crystal & space group & case & theory & remark & cell volume per atom [Å³/atom] & expt. \\
\hline
zinc diarsenide (ZnAs$_{2}$) & P$\bar{3}$m1 & - & DFT-PBEsol & - & 18.4 & ZnAs2 (P21/c): volume = 23.29 Å³/atom (diffraction) \\
bcc hafnium & - & - & LDA+SOC & - & 20.3 & Hf (P63/mmc): volume = 22.35 Å³/atom (diffraction) \\
CuHf & Pm$\bar{3}$m & - & DFT (LDA) & - & 15.6 & - \\
LiNbO3-type zinc metagermanate & R3c & under 4.5 GPa pressure & rigid-ion Morse (force field) & - & 9.3 & - \\
Ni$_{12}$MgSi$_{3}$ & P4/mmm & - & SevenNet-0 (machine-learned potential) & - & 11.0 & - \\
rutile SnO2 & P42/mnm & +3% biaxial strain in the (100) plane & r²SCAN+rVV10 & - & 12.2 & unstrained SnO2 (P42/mnm): volume = 11.91 Å³/atom (diffraction) \\
K$_{2}$PdHg$_{2}$Cl$_{8}$ & C2/m & - & DFT-r2SCAN & - & 27.1 & - \\
TaCo$_{2}$Al$_{5}$ & I4/mmm & - & DFT-HSE06 & - & 13.4 & - \\
CrPd$_{3}$ & I4/mmm & under 2.5 GPa pressure & DFT-r2SCAN & - & 14.6 & - \\
Na2BaIrO4 & I-4m2 & - & SevenNet-0 (machine-learned potential) & - & 16.6 & - \\
V$_{3}$Cr$_{4}$ & R$\bar{3}$ & - & DFT-PBEsol & - & 11.8 & - \\
ordered CuIn$_{0.5}$Ga$_{0.5}$Se$_{2}$ & I$\bar{4}$ & - & DFT-r2SCAN & - & 25.1 & - \\
ordered Hf$_{2.5}$Zr$_{0.5}$Se$_{4}$ & P1 & - & DFT-r2SCAN & - & 22.0 & - \\
CaAg$_{6}$Ge$_{2}$ & P4/mmm & - & DFT-HSE06 & - & 19.5 & - \\
CaCo$_{2}$O$_{3}$ & Cmmm & - & MACE-MPA-0 (machine-learned potential) & - & 12.6 & - \\
beta-yttrium disilicate & C2/m & under 3 GPa pressure & DFT-HSE06 & - & 12.8 & Y2Si2O7 (C2/m) at ambient pressure: volume = 12.91 Å³/atom (100 K, diffraction) \\
TiNbAl6 & Cmme & at 2 GPa & DFT-PBEsol & - & 15.4 & - \\
niobium disulfide (NbS$_{2}$) & P6$_{3}$/mmc & - & rVV10 & - & 19.7 & - \\
UFeAl & P-62m & - & PET-OMat-S (machine-learned potential) & - & 16.4 & - \\
ordered Bi$_{2}$Te$_{2}$Se$_{0.5}$S$_{0.5}$ & P2/m & ε_[010] = -1.5%, uniaxial & GFN1-xTB (tight binding) & doubtful: it relaxed to a cell whose proportions differ from the given one's by over 8% & 27.7 & - \\
CoAgCu3 & R3m & -1% biaxial strain in the (0001) plane & DFT-r2SCAN & - & 12.5 & - \\
Li$_{8}$Ag & I4/mmm & - & DFT-PBEsol & - & 18.1 & - \\
silicon (Si) & C2/m & (010) plane strained biaxially by +1.2% & DFT (LDA) & - & 20.7 & unstrained Si (Fd-3m): volume = 20.02 Å³/atom (diffraction) \\
CoTa & Pm$\bar{3}$m & - & DFT-PBEsol & not the ground state & 14.0 & - \\